Simulation summary

compound; space group; system; method; remark; result; experiment
YNi3Cu2; P6/mmm; -0.75% biaxial strain in the (0001) plane; WC; -; cell volume per atom 13 Å³ per atom; -
Cu2HgSnSe2STe; Cm, #8; -; DFT-PBEsol; -; bulk modulus K 62 GPa; -
Hf3Sn; Pm-3m; -; DFT-r2SCAN; -; cell volume per atom 22 Å³ per atom; -
NaMgBi; R-3m; -; DFT-r2SCAN; -; theoretical VBM–CBM gap 0.7 eV; -
Mg4SiGeO8; I-4; -; MVS; doubtful; hole effective mass mh* harmonically averaged over directions 4.490 m0; -
TiSi3C4; P3m1, #156; uniaxial strain ∥ [0001]: +1.6%; DFT-HSE06; -; theoretical VBM–CBM gap 1.5 eV; -
ZrV3; Fm-3m, #225; using the TiV3 cell parameters; DFT-HSE06; -; lowest q = 0 optical phonon frequency ν_opt (minus sign if imaginary) 151.3 cm-1; -
ordered In0.4Ga0.2Al0.4As; I-4m2, #119; -; DFT-r2SCAN; without LO-TO splitting; highest phonon wavenumber at q = 0 (without LO–TO splitting) 374 cm-1; -
NaAuO2; Cmcm, #63; -; AM05; -; theoretical VBM–CBM gap 1.2 eV; -
Hg6S5Te; P3m1, #156; -; DFT-r2SCAN; -; cell volume per atom 28 Å³ per atom; -
TiCu2Al; P4mm, #99; -; DFT-PBEsol; -; "lowest q = 0 optical phonon frequency ν_opt (minus sign if imaginary) 181.5 cm-1; phonon resistivity ρph perpendicular to c at room temperature 23.74 uOhm cm; c-axis resistivity due to electron-phonon scattering at room temperature 22.01 uOhm cm; electron-phonon interaction constant lambda 0.411; conduction-electron mean free path at room temperature 5.656 nm"; -
LaCoH6; R-3m, #166; -; PBE0; -; theoretical min. direct gap 4.144 eV; -
beta-Sn; I41/amd; -; HISS; -; cell volume per atom 27 Å³ per atom; volume = 27.06 Å³/atom (298 K, diffraction)
NbPd; P4/nmm; -; PET-OMat-S (machine-learned potential); -; "C44 85.91 GPa; Poisson's ratio (Voigt–Reuss–Hill average) 0.388"; -
1T-SnSe2; P-3m1, #164; uniaxial strain ∥ [1-100]: +2.25%, transverse dimensions constant; optB88-vdW; -; theoretical min. direct gap 0.802 eV; unstrained SnSe2 (CdI2 type (C6), P-3m1): smallest direct gap = 1.62 eV (direct transition, optical absorption)
YRh2AlGa; Fmm2; -; DFT-PBEsol; -; cell volume per atom 17 Å³ per atom; -
RbZnSb; F-43m; -; DFT (LDA); doubtful: the cell is unstable against strain in DFT; "C11 82.70 GPa; C12 10.03 GPa; C44 -5.71 GPa"; -
NaO2Cl; Cmcm, #63; -; SevenNet-l3i5 (machine-learned potential); "doubtful: it relaxed to a cell whose proportions differ from the given one's by over 8%; without LO-TO splitting"; highest phonon wavenumber at q = 0 (without LO–TO splitting) 779 cm-1; -
Ca3ZnO4; Pm, #6; -; DFT-PBEsol; -; "Hill shear modulus 30.84 GPa; isotropic Young's modulus in the Voigt–Reuss–Hill (VRH) scheme 83.37 GPa; Poisson's ratio (Voigt–Reuss–Hill average) 0.352; polycrystalline longitudinal sound velocity 6.239 km/s; transverse acoustic velocity vT in polycrystalline form 2.984 km/s"; -
Ti2NbBi; P4/mmm; -; DFT-r2SCAN; -; "mass per unit volume 8.717 g/cm³; average nearest-neighbor distance 2.885 Å; cell parameter a 3.524 Å; lattice parameter c 6.100 Å; mean bond length between the Nb site and its 10 nearest neighbours 2.906 Å"; -
ZnHgAl; P4/nmm, #129; -; rev-vdW-DF2; doubtful; DOS near EF (about ±0.4 eV) 0.312 states/eV per atom; -
Sn3S5Se; P31m; -; r2SCAN+D3(BJ); -; theoretical VBM–CBM gap 1.6 eV; -
HfV3O8; Immm, #71; -; DFT-PBEsol; -; "Poisson's ratio (Voigt–Reuss–Hill average) 0.301; polycrystalline longitudinal sound velocity 7.864 km/s; transverse acoustic velocity vT in polycrystalline form 4.199 km/s; Debye temperature from elastic constants 641.5 K"; -
ZnMoO4; P2/c; -; DFT-r2SCAN; doubtful: two programs disagree under PBEsol; "mean κ_lat (T = 300 K) 3.731 W/m·K; average lattice thermal conductivity of the isotopically pure crystal at room temperature 3.763 W/m·K"; -
ZnAlAsSe; R3m, #160; -; BEEF-vdW; -; ΔHf -0.6 eV/atom; -
rhombohedral BaTiO3; -; pressure: 16 GPa; DFT-HSE06; -; theoretical VBM–CBM gap 3.4 eV; BaTiO3 (P4mm): band gap = 3.3 eV (n-type)
MoCr7; I4/mmm, #139; -1% biaxial strain parallel to (001); DFT-r2SCAN; without LO-TO splitting; highest phonon wavenumber at q = 0 (without LO–TO splitting) 333 cm-1; -
CdGa4P4Te; R3m, #160; -; DFT-r2SCAN; without LO-TO splitting; highest phonon wavenumber at q = 0 (without LO–TO splitting) 371 cm-1; -
B11 TiAg; P4/nmm, #129; uniaxial strain ∥ [110]: +0.8%; DFT (LDA); -; "DOS near EF (about ±0.2 eV) 0.505 states/eV per atom; mean Fermi velocity ⟨vF⟩ 3.651 10⁵ m/s"; -
Cu3TaSe3Te; R3m; -; OFR2; -; ΔHf -0.5 eV/atom; -
Li4AgAu3O4; C2/m, #12; -; DFT-r2SCAN; -; ΔHf -1.0 eV/atom; -
ordered In0.75Ga0.25Te0.25Se0.75; Pm, #6; -; DFT-HSE06; -; theoretical VBM–CBM gap 1.5 eV; -